Calculated properties

We ran DFT-r2SCAN on potassium closo-hexaborate (Fm-3m) and found that its volume is 12.1 A^3/atom. As measured, it has a volume of 12.33 Å³/atom (diffraction). When BaMnCoP2 (P4/mmm) is calculated with DFT-r2SCAN (remark: the magnetic order is undecided), the net magnetization is 0.00 Bohr magnetons per atom. We ran DFT-r2SCAN on V3Co2Ru4Be3 (P-3m1) and found that its calculated band gap E_g is 0.00 eV. We ran DFT-r2SCAN on thallium(I) hexafluoroantimonate (C2) and found that its net magnetization is 0.00 Bohr magnetons per atom. When RbPdAuCl4 (P2/c) is calculated with DFT-r2SCAN, the calculated band gap E_g is 1.55 eV. We ran DFT-HSE06 on RbPtAs (P2_1/c) and found that its calculated band gap E_g is 0.00 eV. When LiCaBi (P-62m) is calculated with DFT-PBE, the E_form is -0.82 eV per atom. We ran DFT-HSE06 on Cs2ThF6 (Fm-3m) and found that its net magnetization is 0.00 Bohr magnetons per atom.